Calculated properties

Li2TaNbS6 in R-3, -1.5% uniaxial strain along [0001] by SCAN → N(E) within ~0.2 eV of EF 0.026 states/eV per atom
YAlSe3 in R32 by DFT-PBEsol → E_f -1.25 eV per atom
M'-TaYO₄ in P2/c, -2.4% equibiaxial strain in (001) by DFT-PBEsol → a-axis length 4.982 Å, length of lattice vector b 5.292 Å, unit cell dimension c 5.370 Å, ρ_calc 7.877 g/cm³, mean nearest-neighbour distance 1.966 Å, minimum first-shell coordination distance d_min of Y 2.272 Å; vs experimental value: TaYO4 (M' monoclinic, P2/c): density 7.55 g/cm³ (lightly doped phosphor); TaYO4 (P2/c): a = 5.108 Å (powder XRD, on the paper's own axes)
MgGeO₂ in Pnma by rev-vdW-DF2 → cell volume per atom 13.7 Å³ per atom